DFT results

1. LiSrSb [P6_3/mmc, #194]: SevenNet-l3i5+D3(BJ) (machine-learned potential) formation energy -0.97 eV/atom
2. In2PbBr2I2 [C2/m, #12]: hybrid DFT (HSE06) formation energy -0.77 eV/atom
3. Ru3Rh [Pm-3m]: hybrid DFT (HSE06) (remark: doubtful: it includes the strain energy of another functional's geometry) formation energy 0.10 eV/atom
4. RuPtP [F-43m, #216]: RPA@r2SCAN formation energy -0.41 eV/atom
5. scheelite-type YVO4 [I41/a]: DFT-PBEsol formation energy -3.10 eV/atom
6. Ba2Cu2HfSe5 [C2/m, #12]: MACE-MPA-0 (machine-learned potential) formation energy -1.29 eV/atom
7. NbVRu2 [P4/mmm, #123]: MACE-MPA-0 (machine-learned potential) formation energy -0.19 eV/atom
8. Ba4As2BrI [R-3m]: AM05 (remark: doubtful: it includes the strain energy of another functional's geometry) formation energy -1.56 eV/atom
9. germanium disulfide [I-42d, #122]: DFT (r2SCAN) formation energy -0.41 eV/atom [experiment: GeS2 (P21/c): formation enthalpy = -125 kJ/mol (at 298 K, by fluorine bomb calorimetry)]
10. Li2HfO3 [Cmmm]: DFT (r2SCAN) (remark: doubtful: two programs disagree under PBEsol) formation energy -3.00 eV/atom [experiment: Li2HfO3 (monoclinic, C2/c): formation enthalpy = -1774 kJ/mol, or -3.0644 eV/atom (298 K)]
11. Ga4Al [C2/m, #12]: DFT (r2SCAN) formation energy 0.13 eV/atom
12. Sb3GaSe2S2Te2 [Cm, #8]: r2SCAN+D3(BJ)+SOC (remark: doubtful: it includes the strain energy of another functional's geometry) formation energy -0.30 eV/atom